Computed values

Formula & Space group & System & Method & Remark & Result & measured \\
\hline
ScZr3Fe2Al6 & R3m & - & r2SCAN & - & shear modulus 84 GPa; Young's modulus E 203 GPa & - \\
GaSe (gallium selenide) & P-3m1 & - & vdW-DF-cx & - & volume 24.5 Å3/atom & GaSe (P63/mmc): volume = 24.24 Å³/atom (diffraction) \\
GaAl3Ge4As4O24 & Cmm2 & - & r2SCAN & - & high-frequency dielectric constant ε_∞ (r2SCAN) 3.88 & - \\
YZrNi2 & Amm2 & - & r2SCAN & - & volume 18.1 Å3/atom & - \\
HfMo3O8 & P3m1 & - & HSE06 & - & calculated band gap E_g 1.94 eV & - \\
ZnSc(PO4)(SO4) & I-4m2 & - & a hybrid's calculation of manganese's light (HSE06 ΔSCF on r2SCAN+U's structure, scaled to measurement) & - & photon energy of Mn(II) emission 2.56 eV & - \\
Ag2CdSi2P4(100) slab & I-4 & - & r2SCAN+rVV10 & perhaps lowered by a distortion & γ_surf 0.79 J m-2 & - \\
CaPdAs(112) slab & I41md & - & RPBE & - & RPBE-calculated hydrogen adsorption energy ΔE_H* 0.02 eV & - \\
La5RhTe4 & C2/m & - & r2SCAN+rVV10 & - & crystal density 6.65 g cm⁻³; energy above the convex hull of competing phases 27 meV per atom; cohesive energy per atom 5.30 eV per atom; total DOS at the Fermi energy 0.66 per eV per atom & - \\
NaLiBa3Ca5B6N12(110) slab & Cm & - & r2SCAN & may be polar & γ_surf 1.05 J m-2 & - \\
Cu2Mg7O9 & I4/mmm & - & HSE06 & the magnetic order is undecided & maximum atomic magnetic moment μ_max 0.75 μB; magnetisation μ_0M 0.00 T; ferromagnetic stabilization energy relative to the lowest competing magnetic order -16 meV per magnetic atom & - \\
V2GaB2 & Cmmm & - & PBEsol & - & bulk modulus B_0 214 GPa & - \\
PbThCl6 & P-31c & - & r2SCAN+rVV10 & - & shear modulus 8 GPa; Young's modulus E 21 GPa & - \\
Mn2Ni2RhBi4 & P42/m & - & r2SCAN & - & crystal density 9.89 g cm⁻³; energy above the convex hull of competing phases 169 meV per atom; cohesive energy per atom 3.41 eV per atom; total DOS at the Fermi energy 0.59 per eV per atom & - \\
ScAu2 & I4/mmm & - & r2SCAN & - & crystal density 13.27 g cm⁻³; energy above the convex hull of competing phases -94 meV per atom; cohesive energy per atom 4.50 eV per atom; total DOS at the Fermi energy 0.34 per eV per atom & - \\
TlGa2N3 & Cmc21 & - & r2SCAN & - & crystal density 8.15 g cm⁻³; energy above the convex hull of competing phases 310 meV per atom; cohesive energy per atom 3.82 eV per atom & - \\
LiTa5O13 & Pmc21 & - & r2SCAN & - & crystal density 8.37 g cm⁻³; energy above the convex hull of competing phases 18 meV per atom; cohesive energy per atom 7.16 eV per atom & - \\
Hf7B10N2 & P-3m1 & - & r2SCAN & the magnetic order is undecided & maximum atomic magnetic moment μ_max 0.07 μB; magnetisation μ_0M 0.02 T; unsigned degree of spin polarisation at E_F 6 % & - \\
Pt2CuSi(110) slab & Pnma & - & r2SCAN & - & γ_surf 1.38 J m-2 & - \\
CuAl2O4 (copper aluminate) & I41/amd & - & r2SCAN+U+rVV10 & - & volume 9.3 Å3/atom & CuAl2O4 (Fd-3m): volume = 9.33 Å³/atom (diffraction) \\
Ag3SF & P1 & - & r2SCAN+rVV10 & - & shear modulus 12 GPa; Young's modulus E 35 GPa & - \\
TiCrIn5 & Cmmm & - & revTPSS & - & ΔH_f -0.01 eV per atom & - \\
TlZr2CSe2 & P-3m1 & - & r2SCAN & - & crystal density 7.43 g cm⁻³; energy above the convex hull of competing phases 63 meV per atom; cohesive energy per atom 5.46 eV per atom; total DOS at the Fermi energy 0.31 per eV per atom & - \\
RbMoSbO6(121) slab & Ima2 & - & r2SCAN & - & γ_surf 0.89 J m-2 & - \\
pyrochlore lanthanum cerate & - & - & r2SCAN & - & optical dielectric constant 4.99 & - \\
TlNb3O8 & Immm & - & r2SCAN & - & shear modulus 23 GPa; Young's modulus E 62 GPa & - \\
LuTaOs2 & Fm-3m & - & r2SCAN+rVV10 & - & total magnetic moment per atom 0.00 μB per atom & - \\
Be5TiN4 & Pnnm & neutral nitrogen monovacancy & r2SCAN & - & vacancy-induced change in total magnetic moment 1 μB & - \\
Ta8SbS & P4mm & - & r2SCAN & - & bulk modulus B_0 142 GPa & - \\
wurtzite MgSe & P63mc & - & r2SCAN & - & volume 26.2 Å3/atom & - \\
Rh6GeAs3 & P-6m2 & - & r2SCAN & - & total magnetic moment per atom 0.00 μB per atom & - \\
Ni2ZnGe(110) slab & Fm-3m & without spin polarization & r2SCAN & - & workfunction 4.79 eV & - \\